Simulation summary

antifluorite Ca2Ge | HSE06 | calculated band gap: 1.04 eV
GdHgCd (P63/mmc) | PBE | formation energy: -0.41 eV per atom
InGaSe2 (P3m1), +1.5% uniaxial strain along [11-20] | rev-vdW-DF2 | volume: 27.5 Å³ per atom
SnGe3O8 (Immm, #71) | rigid-ion Morse (force field) | volume: 10.0 Å³ per atom
Mg3GeO4 (Cm, #8) | HSE06@PBE | calculated band gap: 2.93 eV
ScF3 (P-3m1, #164), 12 GPa | LDA | calculated band gap: 5.88 eV
Ge3Si3C2 (Pmm2, #25), under biaxial strain of +3.6% in the (001) plane | PBEsol | volume: 16.2 Å³ per atom
ZnSe (P63/mmc, #194) | PET-OMat-S (machine-learned potential) | volume: 19.6 Å³ per atom; vs expt.: ZnSe (F-43m): volume = 22.55 Å³/atom (diffraction)